Computed values

We ran PET-OMAD-S (machine-learned potential) on an InPt₂As(100) slab [Pmn2₁] (7.4 Å thick layer) and found that its surface energy σ is 1.17 J/m2.

When cubic ZnS is calculated with PET-OMat-S (machine-learned potential), the volume is 20.2 Å³ per atom. As measured, ZnS (F-43m) has a volume of 20.51 Å³/atom (diffraction).